Computed values

[r2SCAN+rVV10] Zr3CdC in Pm-3m: volume = 18.9 Å³ per atom
[SevenNet-l3i5 (machine-learned potential)] Bi2LaPt in P4/nmm: volume = 27.5 Å³ per atom
[PET-OMat-S+D3(BJ) (machine-learned potential)] O4SnZr in I-4m2: volume = 14.3 Å³ per atom
[r2SCAN] Ca3Pd2 in Immm: volume = 25.7 Å³ per atom
[PET-OMAD-S (machine-learned potential)] Ti4Ir3RhSb4 in P-43m: volume = 19.0 Å³ per atom
[MACE-MPA-0 (machine-learned potential)] CsKPdBr4 in I-4m2: volume = 42.4 Å³ per atom
[HSE06] Ba2GeSe4 in P2_1/m: volume = 31.7 Å³ per atom [observed: volume 30.72 Å³/atom (diffraction)]
[r2SCAN] HfNb3S6 in R-3: volume = 21.4 Å³ per atom
[vdW-DF] O8Sr6Zr in Fm-3m, P = 8 GPa: volume = 16.9 Å³ per atom
[PET-OMat-S (machine-learned potential)] ordered Hf0.5Ti0.5Rh3 in P4/mmm: volume = 14.8 Å³ per atom
[PET-OMat-S (machine-learned potential)] rock-salt lead(II) telluride in Fm-3m, uniaxial [110] strain of +1.5%: volume = 35.6 Å³ per atom [observed: unstrained PbTe (Fm-3m): volume 33.60 Å³/atom (diffraction)]
[PBEsol] BaSrGa2 in P4/mmm: volume = 30.0 Å³ per atom